First-principles data

Within SevenNet-0 (machine-learned potential), GeHfO4 in P-6m2 is found to have a volume of 25.6 Å³/atom. In the lab, GeHfO4 (I41/a) shows a volume of 10.34 Å³/atom (diffraction).

hexagonal Pt₂Ge in P6₃/mmc, hexagonal (pressure: 1.5 GPa) was studied in DFT (PBEsol), where its volume equals 15.1 Å³/atom.